First-principles data

At the DFT (PBEsol) level, tetragonal Mg2CuGaSe4 (I-4, No. 82) (at 6 GPa) shows a volume of 21.8 Å³ per atom.

At the r²SCAN50+SOC level, Ba3Sr3Zn2CdSn3 (Imm2) shows a volume of 35.0 Å³ per atom.

At the r²SCAN+SOC level, Hf2ZnAl (Pmmm) shows a volume of 18.1 Å³ per atom.

At the r2SCAN meta-GGA level, Nb4Mo (I4/m) shows a volume of 17.5 Å³ per atom.

At the HSE06 hybrid DFT level, CrNiF6 (R-3) shows a volume of 12.3 Å³ per atom.

At the SevenNet-0 (machine-learned potential) level, rhombohedral Ti2Te3 (R-3, No. 148) shows a volume of 25.3 Å³ per atom.

According to r2SCAN meta-GGA, cubic TiFe5 (F-43m, No. 216) (remark: doubtful) has a volume of 12.8 Å³ per atom.

At the DFT (PBEsol) level, trigonal BaMg2AsBi (P3m1, No. 156) shows a volume of 29.9 Å³ per atom.

According to r2SCAN meta-GGA, InAlSbAs (Pmm2) has a volume of 28.7 Å³ per atom.

According to DFT-LDA, Ta3Cu4 (I4/mmm) has a volume of 13.8 Å³ per atom.

According to rMS-RPBEl, HfFeAl5 (P4/mmm) (-1.2% biaxial strain in the (110) plane) has a volume of 15.9 Å³ per atom.

According to r2SCAN meta-GGA, monoclinic Mg2Cd5STe6 (Cm, No. 8) (-1% uniaxial strain along [010]) has a volume of 33.0 Å³ per atom.

According to r2SCAN meta-GGA, trigonal InTe2 (P-3m1, No. 164) (+0.5% biaxial strain in the (10-10) plane) has a volume of 30.8 Å³ per atom.

According to PET-OMat-S (machine-learned potential), hexagonal Hf2ZnC (P6_3/mmc, No. 194) has a volume of 16.5 Å³ per atom.

According to PET-MAD-S 1.6 (machine-learned potential), orthorhombic ordered Sn0.4Ge0.6Se (Immm, No. 71) (+3% biaxial strain in the (001) plane) has a volume of 25.3 Å³ per atom.

At the HSE06 hybrid DFT level, monoclinic Sr2Pd2Ag (C2/c, No. 15) shows a volume of 24.9 Å³ per atom.

When Mn3Sn (P63/mmc) is measured, the volume is 15.77 Å³/atom (diffraction). At the DFT-LDA level, cubic Mn3Sn (Pm-3m, No. 221) (remark: not the ground state) shows a volume of 12.8 Å³ per atom.

At the PET-OMat-S (machine-learned potential) level, orthorhombic AgCu4CoSn2 (Pmm2, No. 25) shows a volume of 15.0 Å³ per atom.

At the PET-OMat-S (machine-learned potential) level, rhombohedral Ag2Au5 (R-3m, No. 166) shows a volume of 17.9 Å³ per atom.

At the DFT (PBEsol) level, tetragonal Ag2CoSiTe4 (I-4, No. 82) (remark: not the ground state) shows a volume of 27.7 Å³ per atom.

According to DFT (PBEsol), NbPt (Pmma) has a volume of 15.9 Å³ per atom.

According to PET-OMat-S+D3(BJ) (machine-learned potential), triclinic C16Cl8N2 (P-1, No. 2) has a volume of 16.0 Å³ per atom.

At the r2SCAN meta-GGA level, tetragonal Ni6CuAgGa4 (I4/mmm, No. 139) shows a volume of 12.1 Å³ per atom.

According to optB88-vdW, monoclinic LiCdI3 (C2/m, No. 12) has a volume of 37.7 Å³ per atom.

According to DFT (PBEsol), NaBaZnBi (F-43m) has a volume of 31.3 Å³ per atom.

When AgGaO2 (Pna21) is measured, the volume is 13.59 Å³/atom (293 K, diffraction). At the WC level, α-silver gallium oxide (R-3m, No. 166) shows a volume of 12.1 Å³ per atom.

According to PET-MAD-S 1.6 (machine-learned potential), cubic CsVN2 (Fd-3m, No. 227) has a volume of 18.0 Å³ per atom.

Experimentally, BaTiO3 (P4mm) has a volume of 12.81 Å³/atom (298 K, diffraction). According to rigid-ion Morse (force field), tetragonal perovskite barium titanate (remark: doubtful) has a volume of 12.8 Å³ per atom.

According to HSE06 hybrid DFT, Sr2SiGeH12 (R-3m) has a volume of 10.1 Å³ per atom.

According to SevenNet-0 (machine-learned potential), Yb3PbC (Pm-3m) has a volume of 25.1 Å³ per atom.

At the MACE-MPA-0 (machine-learned potential) level, tetragonal Ta2Ir5RuAl4 (I4/mmm, No. 139) shows a volume of 14.5 Å³ per atom.

According to r²SCAN+rVV10, monoclinic Mo2VTe6 (C2/m, No. 12) has a volume of 26.3 Å³ per atom.